According to PBE, Mn3O8Zn2 in P63mc has a largest spin moment on one atom of 2.703 μB.
Experiment gives MnAl2O4 (Fd-3m) an ordered moment of 3.3 μB (spinel, for Mn, neutron diffraction). At the PW91+U level, MnAl2O4 spinel in Fd-3m shows a largest spin moment on one atom of 4.564 μB.
At the vdW-DF-cx level, a 2D sheet of CdCl2-type Cl2Co in R-3m (N = 2 layers) shows a largest spin moment on one atom of 2.459 μB.
At the PBEsol level, a N_O center (site 4 of 4) in O7ScSi2Y in C2 (dopant: N, 7.14%) (remark: doubtful) shows a largest spin moment on one atom of 0.521 μB.
According to r²SCAN, a F_O center (site 5 of 5) in Al2GeO7Si in Cm (dopant: F, 7.14%) (remark: doubtful: differences from other cells or methods may come from unequal k-meshes, smearings or other settings) has a largest spin moment on one atom of 0.176 μB.
At the HSE06 level, a Ga_Se (q = 0) center in a sheet of Ga2SSe (calculated in a cell of 32 atoms) shows a largest spin moment on one atom of 0.184 μB.
According to revPBE, AsCeS in P4/nmm has a largest spin moment on one atom of 0.670 μB.
According to LDA, a B_C center in CO6Si2 in C2 (1 in every 4 substituted) has a largest spin moment on one atom of 0.125 μB.
At the HSE06 level, O4TiV in Pc shows a largest spin moment on one atom of 0.774 μB.
At the PBE level, the (110) surface of HfVO4 in I41md (4.7 Å film) shows a largest spin moment on one atom of 0.701 μB.
In the lab, F3KNi (Pm-3m) shows an ordered moment of 2.2 μB (perovskite, for Ni). According to r²SCAN+rVV10, perovskite F3KNi has a largest spin moment on one atom of 1.676 μB.
In experiments on MnO2 (P42/mnm), the ordered moment is 2.34 μB (for Mn). At the RPBE+U level, MnO2 in P42nm shows a largest spin moment on one atom of 2.929 μB.
At the HSE06 level, In3O6Ti in R3 shows a largest spin moment on one atom of 0.296 μB.
When MoNiO6Sr2 (I4/m) is measured, the ordered moment is 1.88 μB (for Ni, at 20 K, by neutron diffraction, on a powder). At the PBE level, tetragonal MoNiO6Sr2 shows a largest spin moment on one atom of 1.606 μB.
According to HSEsol, Al2GdO6Y in R32 has a largest spin moment on one atom of 6.856 μB.
At the PBE level, a neutral Hf vacancy in HfZrO4 in Cmmm (24-atom cell) shows a largest spin moment on one atom of 0.629 μB.
According to r²SCAN, a V_As (q = 0) center (next to 1 Ga and 3 In) in AlAs4GaIn2 in R3m (calculated in a cell of 32 atoms) has a largest spin moment on one atom of 0.099 μB.
At the LDA level, HfS4V in Pc shows a largest spin moment on one atom of 1.147 μB.
At the HSE06 level, the (100) facet of AlLi2O4V in Pmmn (10.1 Å thin film) shows a largest spin moment on one atom of 1.473 μB.
According to PBE0, a C_N center (next to 3 Ge and 1 Si) in Ge4N8SiSn in C2/m (dopant: C, 6.25%) has a largest spin moment on one atom of 0.343 μB.
According to PBEsol, a Zr_Y center in gamma-O7Si2Y2 (dopant: Zr, 25%) (remark: doubtful) has a largest spin moment on one atom of 0.636 μB.
At the PBE+D3(BJ) level, a 2D sheet of S6Sn2V in C2/m (N = 2 layers) shows a largest spin moment on one atom of 1.006 μB.
At the rVV10 level, a 2D sheet of F12MnSb2 in P-1 (1L) shows a largest spin moment on one atom of 4.145 μB.
Experimentally, CrGeTe3 (R-3) has an ordered moment of 3 μB (layered van der Waals crystal, ferromagnetic, single crystal, for Cr, 10 K, magnetization). According to rev-vdW-DF2, CrGeTe3 in R-3 has a largest spin moment on one atom of 3.010 μB.